Pt2Cu4Al9 [P-3m1, trigonal] was studied in EAM (force field) (remark: doubtful: it relaxed to a cell whose proportions differ from the given one's by over 8%), where its frequency of the lowest Γ-point optical mode (negative values denote imaginary frequencies) equals 27.61 cm^-1.
Within DFT (PBEsol), Co3GeSi [Cmcm, orthorhombic] is found to have a longest Si–X distance (X = first-shell neighbor) of 2.361 angstrom.
Pd3Si [Pm-3m, cubic] was studied in DFT (PBEsol), where its bulk modulus B equals 209 GPa.
Co3IrN [Pm-3m, cubic] was studied in PET-OMat-S (machine-learned potential), where its E_form equals 0.13 eV atom⁻¹.
As measured, CdSe (F-43m) has an electron mass of 0.119 m_e (film, doped, 10.5 nm, 4.2 K, cyclotron resonance). Within AM05, zinc-blende CdSe [F-43m, cubic] (+0.8% biaxial strain in the (110) plane) is found to have an average electron effective mass of 0.05 m₀.
Ba3BiO [Pm-3m, cubic] (+2% biaxial strain in the (111) plane, other dimensions held) was studied in HSE06 hybrid DFT, where its calculated VBM–CBM gap equals 0.00 eV.
Within DFT (PBEsol), Fe8Pt6CoPd [P-1, triclinic] is found to have a cell volume per atom of 13.1 Å^3/atom.
Within r2SCAN+rVV10, VSn2PtSe8 [P3m1, trigonal] (+1.6% uniaxial strain along [0001]) is found to have a mean density of states in a window of roughly ±0.4 eV centred on EF of 0.258 states/eV per atom, a degree of spin polarisation around EF of 66.07 % and a maximum site-projected spin moment of 1.639 μ_B.
Within DFT (PBEsol), MoNbGe2 [P-6m2, hexagonal] (at 5 GPa) is found to have an optical reflectivity at a wavelength of 589 nm of 38.67 %, a n(589 nm) of 2.655, a n(193 nm) of 2.000 and a k at 193 nm of 2.048.
Within SevenNet-0 (machine-learned potential), Mg2ZrMnN4 [P2/m, monoclinic] is found to have an E_form of -0.87 eV atom⁻¹.
Measurements on GaPO4 (trigonal, P3121) find a formation enthalpy of -1413 kJ/mol. GaPO4 [C2/m, monoclinic] was studied in DFT (PBEsol), where its E_form equals -1.91 eV atom⁻¹.
CsCd4Bi3 [P4/mmm, tetragonal] (on the lattice of RbCd4Bi3) was studied in DFT (PBEsol), where its optical reflectivity at a wavelength of 589 nm equals 54.09 %, its n(589 nm) equals 3.787, its k at 589 nm equals 3.174, its n(193 nm) equals 0.538 and its k at 193 nm equals 1.658.
HfSe3 [P21/m] (+1% uniaxial strain along [100]) was studied in HSE06+D3, where its longest Se–X distance (X = first-shell neighbor) equals 2.877 angstrom and its mean transverse normal strain equals -0.112 %.
Within rVV10, AgNSiO [Cmcm, orthorhombic] is found to have a cell volume per atom of 17.6 Å^3/atom.
As measured, unstrained SrSiO3 (C2/c) has a volume of 14.87 Å³/atom (293 K, diffraction). Within PET-OMAD-S (machine-learned potential), SrSiO3 [Pm-3m] (-1.5% biaxial strain in the (001) plane) is found to have a cell volume per atom of 9.6 Å^3/atom.
Within HSE06 hybrid DFT, Al8N2P4SbAs [Amm2] (-1.5% uniaxial strain along [001]) is found to have a calculated VBM–CBM gap of 0.00 eV.